First-principles data

- B2N2Se (space group P2): r2SCAN calculated electronic band gap 1.64 eV
- YPdPt6Al4 (space group P-6m2): r2SCAN calculated electronic band gap 0.00 eV
- LiSiBO4 (space group Pc): DD-r2SCANH calculated electronic band gap 10.87 eV
- SeIBr (space group Pna21): HSE06 calculated electronic band gap 1.76 eV
- Ti4NbAl (space group P3m1): r2SCAN calculated electronic band gap 0.00 eV
- Na2BiIO6 (space group R-3): r2SCAN+rVV10 calculated electronic band gap 2.12 eV
- TaSb (space group Pnma): r2SCAN calculated electronic band gap 0.00 eV
- aluminum phosphate (space group I-42m): DD-RSH-CAM calculated electronic band gap 9.70 eV; vs expt.: AlPO4 (phase not stated): optical gap 8.1 eV
- Ta2MoFe6 (space group R-3m): PBEsol calculated electronic band gap 0.00 eV
- MnCoB (space group Pnma): r2SCAN calculated electronic band gap 0.00 eV
- MgHgGe (space group Pnma): r2SCAN+rVV10 calculated electronic band gap 0.00 eV
- Y2Cu2O5 (space group I41/amd): r2SCAN calculated electronic band gap 0.88 eV
- CuBS2 (space group P63/m): HSE06 calculated electronic band gap 1.74 eV; vs expt.: CuBS2 (I-42d): optical gap 3.61 eV (at an unstated temperature, by diffuse reflectance, on a powder)
- ordered Sc0.2Ga0.8N (space group Pmn21): r2SCAN calculated electronic band gap 0.65 eV
- BaSrGe (space group Pnma): HSE06 calculated electronic band gap 0.33 eV
- La2MgNiO5 (space group P21/m): r2SCAN+U calculated electronic band gap 2.61 eV
- Y4Ge (space group P-1): r2SCAN calculated electronic band gap 0.00 eV
- SrCuO2 (space group Cmcm): HSE06 calculated electronic band gap 3.31 eV; vs expt.: band gap 1.42 eV (single crystal, 300 K, polarized absorption)
- Cr2Ti3SiO10 (space group C2): HSE06 calculated electronic band gap 2.35 eV
- CrS (space group P63/mmc): r2SCAN calculated electronic band gap 0.00 eV
- K2Ba4Hf4RuOsO18 (space group P2/m): HSE06 calculated electronic band gap 1.52 eV
- CuSiO3 (space group Pmma): HSE06 calculated electronic band gap 3.80 eV; vs expt.: CuSiO3 (dehydrated dioptase, R-3): band gap 3.52 eV (powder, 300 K, UV-VIS reflectance)
- cobalt(II) sulfide (space group P63mc): r2SCAN calculated electronic band gap 0.54 eV
- CrSeAt (space group Pmmn): HSE06 calculated electronic band gap 0.56 eV
- LiSr3OsO6 (space group C2): HSE06 calculated electronic band gap 2.84 eV
- Ta5Ni4Se2 (space group I4/mmm): r2SCAN+rVV10 calculated electronic band gap 0.00 eV
- CaY2Ag2O5 (space group P3m1): r2SCAN calculated electronic band gap 2.49 eV
- SrCa7V6O14 (space group R-3): r2SCAN+U calculated electronic band gap 2.40 eV
- RaSnWO6 (space group Pnma): r2SCAN calculated electronic band gap 3.64 eV
- bromine monofluoride (space group P212121): HSE06 calculated electronic band gap 3.42 eV
- Sr2CoO4 (space group P21/c): HSE06 calculated electronic band gap 3.03 eV
- Al2CrO5 (space group Cmcm): HSE06 calculated electronic band gap 2.60 eV